{"formula": "BaIr4Sb12", "sg": "Im-3", "xc": "r2SCAN+rVV10", "K0 [GPa]": 102}
{"formula": "AlZn16Cd15PTe31", "sg": "Cm, #8", "xc": "DFT (r2SCAN)", "K0 [GPa]": 45}
{"formula": "Na4(BH4)3Br", "sg": "P-42m", "xc": "r2SCAN+rVV10", "K0 [GPa]": 24}
{"formula": "Mg2SI2", "sg": "P-3m1, #164", "xc": "r2SCAN+rVV10", "net spin moment [μ_B/atom]": 0.0}
{"formula": "Cs2BaSiO4", "sg": "Cmce", "xc": "DFT (r2SCAN)", "shear modulus [GPa]": 15, "Young's modulus of elasticity [GPa]": 40}
{"formula": "calcium cobalt silicide CaCoSi", "sg": "P4/nmm, #129", "xc": "DFT (r2SCAN)", "maximum atomic magnetic moment μ_max [μ_B]": 0.88, "μ_0M_s [T]": 0.00, "modulus of the electron spin polarization P(EF) [%]": 0.00, "magnetic energy difference ΔE = E_other − EFM (lowest-energy other order) [meV per magnetic atom]": -26}
{"formula": "nickel aluminum silicide NiAlSi", "sg": "P3m1, #156", "case": "(01-12) face, no spin", "xc": "DFT (r2SCAN)", "specific surface energy [J/m²]": 1.8}
{"formula": "CsSbS6", "sg": "Pmn2_1, #31", "xc": "r2SCAN+rVV10", "net spin moment [μ_B/atom]": 0.0}
{"formula": "intermetallic TbMgRhIn3", "sg": "Pmma, #51", "xc": "r2SCAN+rVV10", "remark": "4f moments left out", "net spin moment [μ_B/atom]": 0.0}
{"formula": "Y2SeS2", "sg": "Ibca", "xc": "hybrid DFT (HSE06)", "computed Eg^dir [eV]": 2.82, "computed fundamental gap including spin–orbit effects [eV]": 2.79}
{"formula": "chalcopyrite CuInS2", "sg": "I-42d", "case": "(110) surface, slab: large", "xc": "the study of adsorption in HSE06 (starting from r2SCAN+rVV10's structures)", "CO adsorption energy (HSE06) [eV]": -0.44}
{"formula": "CuLiNa14Si16O16N16", "sg": "P1, #1", "case": "no spin", "xc": "DFT (r2SCAN)", "E_f [eV atom⁻¹]": -1.9}
{"formula": "lithium strontium arsenide LiSrAs", "sg": "P6_3/mmc, #194", "xc": "DD-RSH-CAM with spin-orbit coupling", "computed band-gap energy [eV]": 1.9}
{"formula": "Ti2O3", "sg": "C2/c", "expt.": "Ti2O3 (R-3c): volume = 10.53 Å³/atom (diffraction)", "xc": "r2SCAN+U+rVV10", "cell volume per atom [A^3/atom]": 11}
{"formula": "Li3Mg2NbO6", "sg": "Fddd", "xc": "hybrid DFT (HSE06)", "computed Eg^dir [eV]": 5.38, "computed fundamental gap including spin–orbit effects [eV]": 5.37, "ρ [g/cm3]": 3.87, "formation energy with respect to competing phases [meV/atom]": -3}
{"formula": "Nd2Se2S", "sg": "Pnma, #62", "xc": "r2SCAN+rVV10", "E_f [eV atom⁻¹]": -2.3}
{"formula": "calcium magnesium telluride Ca2MgTe3", "sg": "Cmc2_1, #36", "case": "(338) face", "xc": "r2SCAN+rVV10", "specific surface energy [J/m²]": 0.6}
{"formula": "hafnium indium boride Hf5In2B8", "sg": "Immm, #71", "xc": "DFT (r2SCAN)", "ρ [g/cm3]": 10.44, "formation energy with respect to competing phases [meV/atom]": 89, "cohesive energy of the solid [eV atom⁻¹]": 6.56, "electronic DOS g(EF) [per eV per atom]": 0.24}
{"formula": "GaBa2GeN", "sg": "P2_1/m, #11", "case": "(100) face", "xc": "r2SCAN+rVV10", "ionization energy [eV]": 1.8}
{"formula": "tungsten molybdenum germanide W2MoGe", "sg": "P4/nmm, #129", "xc": "DFT (r2SCAN)", "ρ [g/cm3]": 14.38, "cohesive energy of the solid [eV atom⁻¹]": 6.40, "electronic DOS g(EF) [per eV per atom]": 0.19}
{"formula": "ZnHgTlLiS4", "sg": "I-4, #82", "xc": "DFT (r2SCAN)", "Eb (hydrogenic donor) [meV]": 13.8, "hydrogenic donor radius [Å]": 38.8, "ε_static (point-charge screening)": 13.5}
{"formula": "strontium iridium fluoride SrIrF6", "sg": "R-3, #148", "case": "(11-26) face", "xc": "HSE06, as a correction to r2SCAN+rVV10", "remark": "a learned potential puts a cut that couldn't be used 0.15 J/m² lower", "HSE06-calculated ionization energy (IE) [eV]": 8.81, "EA (HSE06, most stable surface) [eV]": 6.72}
{"formula": "BiCuF8", "sg": "P-1", "xc": "HSE06+D3", "E_f [eV atom⁻¹]": -1.6}
{"formula": "Li8Ga", "sg": "I4/mmm", "case": "(100) surface", "xc": "DFT (r2SCAN)", "specific surface energy [J/m²]": 0.5}
{"formula": "N3H12KSn4F12", "sg": "P1, #1", "xc": "DFT (r2SCAN)", "E_f [eV atom⁻¹]": -1.6}
{"formula": "indium rhenium nitride InReN2", "sg": "I-42d, #122", "xc": "DFT (r2SCAN)", "E_f [eV atom⁻¹]": 0.2}
{"formula": "molybdenum arsenide Mo25As19", "sg": "Cm, #8", "case": "(10-1) face", "xc": "DFT (r2SCAN)", "specific surface energy [J/m²]": 1.3}
{"formula": "intermetallic CsLi3Ba3Pt3", "sg": "Cmcm, #63", "xc": "r2SCAN+rVV10", "net spin moment [μ_B/atom]": 0.0}
{"formula": "anti-CdI2-type dititanium oxide", "xc": "DFT (r2SCAN)", "E_f [eV atom⁻¹]": -2.0}
{"formula": "Ti3ScSrSiN3", "sg": "Cmcm, #63", "xc": "DFT (r2SCAN)", "remark": "the magnetic order is undecided", "maximum atomic magnetic moment μ_max [μ_B]": 0.20, "μ_0M_s [T]": 0.00, "modulus of the electron spin polarization P(EF) [%]": 0.00, "magnetic energy difference ΔE = E_other − EFM (lowest-energy other order) [meV per magnetic atom]": -2}
{"formula": "cerium niobate", "sg": "I4_1/amd, #141", "expt.": "CeNbO4 (monoclinic fergusonite, C2/c): band gap = 3.25 eV (powder, 300 K, diffuse reflectance)", "xc": "DFT (r2SCAN)", "computed Eg^dir [eV]": 0.76}
{"formula": "beryllium titanium nitride Be5TiN4", "sg": "Pmma, #51", "xc": "DFT (r2SCAN)", "K0 [GPa]": 229}